compound  symmetry  theory  computed energy gap [eV]  expt.
V3OF11  #2  r2SCAN+U+rVV10  1.82  -
indium titanium fluoride In2TiF6  #12  HSE06  2.10  -
intermetallic LaZrCu10  #47  r2SCAN  0.00  -
Cu2Au2Sn  P4/mbm  HSE06  0.00  -
Cs3As2Br9  P-3m1  HSE06  2.55  -
C12H36AlCl3O6S6  #148  HSE06  5.47  -
intermetallic W8Cr  #139  r2SCAN  0.00  -
sodium nickel fluoride Na4NiF6  #167  HSE06  6.44  -
zinc manganese tin fluoride ZnMnSnF6  #163  HSE06  4.10  -
cesium dithionate (Cs2S2O6)  #186  GW (G0W0@r2SCAN)  8.69  -
intermetallic Mg3HfIn4  #139  r2SCAN  0.00  -
intermetallic Ag5Au2Bi  #71  r2SCAN  0.00  -
VSbTe4  #12  HSE06  0.00  -
magnesium iridium oxide MgIr2O6  #150  HSE06  0.00  -
wurtzite indium arsenide  #186  HSE06  0.47  InAs (wurtzite, P63mc): band gap = 0.44 eV (nanostructure, 300 K, polarized photocurrent spectroscopy)
Gd(SO4)Cl  #14  HSE06  6.04  -